DFT results

orthorhombic Sn₃TiO₈ [Immm, No. 71], +2% biaxial strain in the (001) plane by HSE06 hybrid DFT → average volume per atom 12.0 A^3/atom
tetragonal MnWAs [P4/nmm, No. 129] by PET-OMat-S (machine-learned potential) (remark: not the ground state) → average volume per atom 15.8 A^3/atom
trigonal Ga₂Co₃Mn [P-3m1, No. 164] by MACE-MPA-0 (machine-learned potential) → average volume per atom 11.9 A^3/atom
tetragonal Ga₆CoBa [P4/mmm, No. 123], at 5 GPa by r2SCAN meta-GGA → average volume per atom 18.0 A^3/atom
monoclinic Bi₃SbSe₂Te₄ [Pm, No. 6], +1% biaxial strain in the (010) plane by GFN1-xTB (tight binding) → average volume per atom 29.1 A^3/atom
M-type gadolinium tantalate by GGA-PBEsol → average volume per atom 12.4 A^3/atom; vs measured: GdTaO4 (P2/c): volume 12.61 Å³/atom (diffraction)
trigonal ordered Sr₀.₅Ca₀.₅O [P-3m1, No. 164], P-3m1 order with 38% unlike pairs by HSE06 hybrid DFT → average volume per atom 15.3 A^3/atom
CrRhNi2 [F222] by r2SCAN meta-GGA (remark: doubtful) → average volume per atom 11.9 A^3/atom
hexagonal ordered ZrRhGa₀.₅Al₀.₅ [P-6m2, No. 187] by HSE06 hybrid DFT → average volume per atom 16.4 A^3/atom
rhombohedral Al₆GaP₆Sb [R3m, No. 160] by PET-OMAD-S (machine-learned potential) → average volume per atom 21.5 A^3/atom
monoclinic InWOI₄ [C2/m, No. 12] by r2SCAN+rVV10 → average volume per atom 30.4 A^3/atom
monoclinic Al₈N₄AsP₃ [Cm, No. 8] by OFR2 → average volume per atom 14.8 A^3/atom
monoclinic VHf₂Se₄Te₂ [C2/m, No. 12] by r2SCAN+D3(BJ) → average volume per atom 25.5 A^3/atom
orthorhombic Sc₂Se₃ (scandium(III) selenide) [Fddd, No. 70], -1% biaxial strain in the (001) plane by GGA-PBEsol → average volume per atom 22.8 A^3/atom
layered perovskite strontium pyroniobate [Cmc2₁, No. 36], -3% uniaxial strain along [100] by r2SCAN meta-GGA → average volume per atom 13.8 A^3/atom; vs measured: unstrained Sr2Nb2O7 (Cmc21): volume 13.58 Å³/atom (diffraction)
monoclinic Cu₅Rh [P2/m, No. 10] by MACE-MPA-0 (machine-learned potential) → average volume per atom 12.5 A^3/atom